1. TiGa3 (Pm-3m, #221): PBEsol volume per atom 15.2 Å3/atom [measured: TiGa3 (I4/mmm): volume = 15.67 Å³/atom (diffraction)]
2. TiMo2 (010) surface (Fmmm, #69), 4.6 Å slab: LDA E_vac − EF 4.92 eV
3. SiGe2N4 (P21/m): PBE calculated largest Eg near the Fermi energy 2.675 eV, calculated E_gap (HOMO-LUMO) 2.675 eV
4. α-Ta2C (P-3m1), (10-10) surface, 5.4 Å film: PBE E_vac − EF 3.71 eV
5. 2H-WSSe, atomically thin sheet, 2-layer-thick film: LDA (remark: doubtful) electron affinity (EA) 3.62 eV
6. ZrMo2O8 (P-3m1, #164), atomically thin sheet, 2-layer-thick film: HSE06@PBE calculated direct gap Eg,dir 5.123 eV
7. TaMoN2 (Pmm2, #25), neutral O interstitial (O(i)), 32-atom cell, μi = μi(pure element): LDA (remark: doubtful: it includes the strain energy of another functional's geometry) defect formation enthalpy ΔHf 2.56 eV
8. Hf3W3C5 (Cm): PBEsol enthalpy of formation -0.54 eV per atom
9. CoPdNiSi6 (100) surface (Imm2, #44), 5.7 Å slab: r2SCAN E_vac − EF 4.92 eV
10. ZnO (10-10) surface, 14.0 Å slab: Tersoff (force field) surface energy σ 0.59 J/m²
11. Cd2P3I (C2/c, #15): PBEsol enthalpy of formation -0.29 eV per atom
12. Al2NP (11-20) surface (P3m1, #156), 3.5 Å slab: PBE (remark: doubtful: it includes the strain energy of another functional's geometry) surface energy σ 0.37 J/m²